DFT (LDA) predicts that V_Ge× (site 3 of 4) in SnGe in P3m1 (Ge-rich limit, 32-atom supercell) has a formation energy of 1.50 eV. DFT-PBEsol predicts that H_i× in TiZr2HfO8 in Pm (24-atom host supercell, chemical potentials taken from the elemental phases) has a formation energy of 0.99 eV. Experimentally, YN (Fm-3m) has a volume of 14.65 Å³/atom (diffraction). DFT-PBEsol gives rock-salt YN in Fm-3m an average volume per atom of 14.3 Å³/atom. PET-OMat-S (machine-learned potential) predicts that the (110) surface of zinc-blende SiGe in F-43m (11.9 Å film, hydrogen-capped) has a surface energy referenced to the bulk and molecular H2 of 0.157 J m⁻². In experiments on FeNi (tetrataenite, P4/mmm), the density is 8.275 g/cm³ (calculated from cell). DFT-PBEsol gives FeNi in Pmma a unit cell dimension a of 4.068 Å, a unit cell dimension b of 2.477 Å, a cell parameter along the c axis of 4.317 Å, a mass density of 8.746 g/cm³, a nearest-neighbor distance averaged over all atoms of 2.471 Å and a smallest interatomic separation of 2.471 Å. r2SCAN+D3(BJ) gives TaNbW2SSe7 in Pm a mass density of 8.078 g/cm³, a nearest-neighbor distance averaged over all atoms of 2.525 Å, a unit cell dimension a of 5.823 Å, a unit cell dimension b of 3.358 Å, a cell parameter along the c axis of 12.89 Å and a lattice angle β of the conventional cell of 90.14 deg. DFT-PBEsol predicts that TiMg2SiO6 in R3 has an average volume per atom of 9.3 Å³/atom. optB86b-vdW gives F_i× in fluorite-type SrF2 (24-atom supercell) a net magnetic moment of the simulation cell (spin only) of 1 μB and a highest spin moment of any atom of 0.395 μB. DFT-PBE predicts that a neutral S-on-Pb antisite in galena (PbS) in Fm-3m (32-atom cell) (remark: doubtful: the moment doesn't fit the electron count, so bands are partly filled on this k-mesh) has a net magnetic moment of the simulation cell (spin only) of 1.882 μB and a highest spin moment of any atom of 0.780 μB. DFT-r2SCAN gives F_O (site 1 of 2) in byströmite (MgSb2O6) (1 out of 24) a ΔE_sub of 0.35 eV. PBE+D3(BJ) predicts that a vanadium dopant on a W site in MoWS2Se2 in P-6m2 (1 out of 4) has a ΔE_sub of -0.16 eV. Measurements on bulk GaCuSe2 (chalcopyrite, I-42d) find a band gap of 1.7 eV (direct). DFT-HSE06 predicts that a (110) slab of chalcopyrite GaCuSe2 (6.0 Å thin film) has a calculated Eg (direct) of 1.962 eV. PBE+D3(BJ) gives a (110) film of SiO2 (about 12 Å thick) an E_vac − E_VBM of 8.10 eV. RPBE predicts that InAlGa6P8 in Pm has an alloy formation enthalpy from the R3m parent compounds Ga3AlP4 and Ga3InP4 of -1.247 meV per atom. Experiment gives Fe (phase not stated) a mean surface energy of 2 J/m² (solid, at elevated temperature). MEAM (force field) predicts that a (111) slab of Fe in Fm-3m (7.9 Å thin film) has a surface formation energy of 2.06 J m⁻². DFT-PBEsol predicts that a (100) slab of Al4ZnCu in I422 (6.1 Å thin film) has a density of electronic states g(E) within roughly 0.2 eV on either side of the Fermi level of 0.256 states/eV per atom. DFT-r2SCAN predicts that a (10-10) slab of CsNiCl3-type CdCsBr3 (13.2 Å thin film) has a nearest-neighbor distance averaged over all atoms of 2.976 Å, a height difference between the highest and lowest nuclei in the film of 11.19 Å and a smallest interatomic separation of 2.762 Å. DFT-PBE gives a (100) slab of Al4CuIr in I422 (6.1 Å thin film) a surface formation energy of 1.48 J m⁻². DFT-PBE predicts that ScBi2AlO6 in R3 has a calculated band gap of 1.86 eV. DFT-r2SCAN predicts that Ti3C2Ge in P63/mmc has a density of electronic states g(E) within roughly 0.4 eV on either side of the Fermi level of 0.305 states/eV per atom. DFT-PBEsol gives a (001) slab of ScInO3 in C2/m (19.7 Å thin film) an E_vac − E_VBM of 6.46 eV. PET-OMAD-S (machine-learned potential) predicts that Al2GaInN4 in I-4 has an average volume per atom of 11.8 Å³/atom. DFT (LDA) gives In2Cd3SiO8 in Cm a calculated band gap of 0.29 eV. DFT-PBEsol gives V_O× (next to 1 As) in Li6SbAsO8 in P2 (32-atom supercell) a largest host-atom relaxation distance of 0.386 Å. SevenNet-0 (machine-learned potential) predicts that LuLaO3 in P3m1 has an average volume per atom of 14.8 Å³/atom. DFT-PBEsol gives a neutral Sn interstitial in Sn4S5Se3 in Cm (24-atom cell, from the pure elements) a formation energy of -0.35 eV. HSE06@PBE gives a (110) slab of zinc-blende SiC (slab thickness 9.2 Å, H-passivated) an EA of 2.70 eV. DFT-r2SCAN gives a neutral Si vacancy in Ge2SiN4 in Cc (28-atom cell, from the pure elements) a formation energy of 10.20 eV. DFT (LDA) gives a two-dimensional crystal of SnGeSe4 in P2/m (1-layer slab) an E_vac − E_VBM of 5.90 eV. DFT-PBEsol predicts that ZnCsBr3 in P6_3/mmc has an average volume per atom of 30.8 Å³/atom. DFT-r2SCAN predicts that V_Ga× (site 2 of 4) in AlGa3Sb2As2 in Pmm2 (32-atom supercell) has a calculated largest gap near EF of 0.364 eV and a calculated HOMO-LUMO gap of 0.000 eV. DFT-PBE gives a (11-20) slab of SnCdTe3 in R3m (4.4 Å thin film) a nearest-neighbor distance averaged over all atoms of 2.854 Å, a height difference between the highest and lowest nuclei in the film of 2.680 Å and a smallest interatomic separation of 2.784 Å.